DFT results

ordered InTa0.75Nb0.25O4 (C2) by r2SCAN -> mixing enthalpy with respect to C2 InTaO4 and C2 InNbO4 -0.450 meV per atom
RuIr4(110) surface (I4/m), 4.3 Å thick by PBEsol -> work function φ 5.14 eV
MgSnGe2O6 (R3), two-dimensional (2D) nanosheet, 1 ML by LDA -> formation energy -1.92 eV atom⁻¹
Ni2CoRu3Si4 (P2/m) by r2SCAN -> volume per atom 13.0 Å3/atom
TaRh4Al5(110) surface (P4/mmm), 8.3 Å thick by MACE-MPA-0 (machine-learned potential) -> surface energy 1.87 J m⁻²
tetragonal YC2 (I4/mmm), nitrogen-for-carbon substitution, site fraction 1/16 by SCAN+rVV10 (remark: doubtful: it includes the strain energy of another functional's geometry) -> ΔE_sub -1.20 eV
ZnS (P3m1), scandium-for-zinc substitution (site 1 of 8), site fraction 1/24 by PBEsol (remark: doubtful: the moment doesn't fit the electron count, so bands are partly filled on this k-mesh) -> total magnetization of the cell 0.875 μ_B, maximum local spin moment 0.447 μ_B
Mg2HgZn5S8 (P3m1), neutral S vacancy (site 2 of 8), 64-atom cell, from the pure elements by r2SCAN -> E_f 2.47 eV
Au2Al (Cmc2_1) by BEEF-vdW -> DOS within ~0.2 eV of E_F 0.264 states/eV per atom
BaMnPF (P4/nmm) by PBEsol -> unit-cell parameter a 3.947 Å, lattice constant c 9.344 Å [experiment: a = 4.179, c = 9.504 Å (293 K, diffraction)]
BaCuSi(001) surface (P2_13), 13.1 Å thick by PET-MAD-S 1.6 (machine-learned potential) -> surface energy 0.80 J m⁻²
NiCu6Zn (P4/mmm) by PBEsol -> formation energy -0.04 eV atom⁻¹
ordered Ga0.5Al0.5As(100) surface (Imm2), 9.3 Å thick by r²SCAN+D3(BJ) -> conduction band minimum below the vacuum level 4.77 eV
Ti4C3O (Cmmm), B substituting for C (site 2 of 2), 1 in 12 by r²SCAN+SOC (remark: doubtful: it includes the strain energy of another functional's geometry) -> ΔE_sub 0.99 eV
Zn3SSeTe (C2) by r2SCAN -> unit-cell parameter a 5.742 Å, lattice parameter b 17.06 Å, lattice constant c 4.060 Å
delta′-Ti2N (I4_1/amd), arsenic-for-titanium substitution, site fraction 1/20 by r2SCAN -> ΔE_sub 3.31 eV
PdTe5(100) surface (P2/m), 15.3 Å thick by r²SCAN+SOC -> work function φ 4.83 eV
ZnRu7Si8 (Cmmm), middle pair by PET-OMat-S (machine-learned potential) -> E_int of the pair (< 0 for attraction) -0.175 eV
Ta5Co (C2/m), (100) surface, 19.2 Å film by N12 -> DOS within ~0.2 eV of E_F 1.025 states/eV per atom
Mo3Pt2N(001) surface (P4_132), 5.1 Å thick by r2SCAN -> work function φ 4.57 eV
Ni3Cu3S8 (R-3m), neutral copper-on-nickel antisite, supercell of 28 atoms by LDA -> DOS within ~0.4 eV of E_F 0.669 states/eV per atom
ordered Cd0.5Hg0.5S0.5Se0.5(11-20) surface (P3m1), 4.2 Å thick by HSEsol -> theoretical direct band gap 2.603 eV
RhPd4Ni4 (I4/mmm), (100) surface, 7.9 Å film by HSE06 -> theoretical bandgap energy 0.00 eV
Y2Al3Si2 (C2/m), (100) surface, 14.9 Å film by HSE06 -> theoretical bandgap energy 0.00 eV
BN (F-43m), cobalt-for-boron substitution, site fraction 1/27 by r2SCAN -> total magnetization of the cell 2 μ_B, maximum local spin moment 1.489 μ_B
ScSeS (C2/m) by PET-OMAD-S (machine-learned potential) -> formation energy -1.53 eV atom⁻¹
Li2OsCl6 (R-3), two-dimensional (2D) nanosheet, 2 monolayers by TM -> net magnetization 0.22 Bohr magnetons per atom
In4GaAlSb6 (P3m1), neutral In vacancy (site 1 of 4), 36-atom cell, from the pure elements by r²SCAN+SOC (remark: doubtful: it includes the strain energy of another functional's geometry) -> E_f 2.55 eV
Mn4VFeAl2 (P4/mmm) by vdW-DF-cx (remark: doubtful) -> theoretical bandgap energy 0.00 eV
ordered Ge0.125Si0.875 (P2/c), phosphorus-for-germanium substitution, site fraction 1/4 by LDA -> ΔE_sub 0.10 eV
LaRh2GaGe (I4mm), copper-for-gallium substitution, site fraction 1/5 by r2SCAN -> unit-cell parameter a 4.247 Å, lattice constant c 10.33 Å, doped-site bond distance d_avg, averaged over the 5 nearest neighbours 2.542 Å, volume change per atom -0.788 %
Mn5Fe3Co4Si4 (P-43m) by PBEsol+DMFT -> maximum dynamically screened moment of a d shell in the paramagnetic state 2.903 μ_B, instantaneous d-shell moment (maximum over sites) 3.195 μ_B